Calculated properties

| compound | space group | system | functional | remark | calculated direct gap Eg^dir [eV] | observed |
|---|---|---|---|---|---|---|
| ulexite (NaCaB₅O₆(OH)₆·5H₂O) | - | - | optB86b-vdW | - | 5.30 | - |
| rock-salt silver chloride | - | - | HSEsol | - | 4.50 | smallest direct gap = 5.15 eV (single crystal, direct transition at zone centre) |
| La3CuGeSe7 | P63 | on the r2SCAN+rVV10 structure | HISS | - | 2.56 | band gap = 2.0 eV (hexagonal, approximate value) |
| monoclinic germanium phosphide | - | - | r2SCAN+D3 | - | 0.97 | band gap = 0.9 eV |
| MoI2 | Cmce | - | PBE0 | it relaxed far from the starting structure | 3.36 | - |
| SrCd2Sb2 | P-3m1 | - | HSE06, corrected for spin-orbit coupling | - | 0.40 | - |
| beta-NaFeO2-type zinc germanium nitride | - | - | rev-vdW-DF2 | - | 1.74 | band gap = 3.2 eV |
| AsSeI | P2₁/c | - | RPBE | it relaxed far from the starting structure | 2.15 | - |
| BaCuTeF | P4/nmm | - | r2SCAN+rVV10 | - | 1.17 | band gap = 2.3 eV (298 K, bulk sample) |
| scheelite-type CaMoO4 | I41/a | on the r2SCAN structure | G₀W₀@PBE | - | 5.60 | band gap = 3.79 eV (tetragonal scheelite, powder, UV-vis diffuse reflectance) |
| Th2Se5 | Pbcn | - | PBE0 | - | 2.15 | - |
| claudetite (arsenic(III) oxide) | P2₁/c | - | HSE | - | 5.60 | band gap = 4.0 eV (monoclinic) |
| Li₂MoO₃(TeO₃) | P2₁/c | - | r2SCAN+rVV10 | - | 3.43 | - |
| PtS | P42/mmc | - | HSE06+D3 | - | 1.91 | band gap = 0.64 eV (thermal gap) |
| rock-salt strontium telluride | Fm3̄m | on the r2SCAN+rVV10 structure | DD-RSH-CAM with spin-orbit coupling | - | 3.48 | smallest direct gap = 3.6 eV (optical spectroscopy) |
| antifluorite sodium telluride | - | - | BEEF-vdW | - | 2.08 | - |
| LiN3 | C2/m | - | GGA-PBEsol | - | 4.12 | - |
| NaLiHSiB₃O₈ | P2₁/c | - | HSEsol | - | 7.16 | - |
| KAg₂SbS₃ | P1̄ | - | revPBE | - | 1.78 | - |
| rock-salt ScN | Fm-3m | - | vdW-DF2 | - | 1.07 | smallest direct gap = 2.1 eV (rock-salt) |
| Ag₂MoI₄O₁₄ | C2/c | on the r2SCAN structure | LC-ωPBE | - | 8.59 | - |
| Ga₄SnS₇ | Pc | on the r2SCAN structure | HISS | - | 3.88 | band gap = 3.1 eV (monoclinic) |
| orthoferrite YbFeO3 | Pnma | - | PBE0 | - | 4.43 | optical gap = 2.1 eV (orthorhombic) |
| spinel ZnCr₂Se₄ | - | - | r2SCAN+rVV10 | - | 0.71 | optical gap = 1.28 eV (spinel, absorption edge) |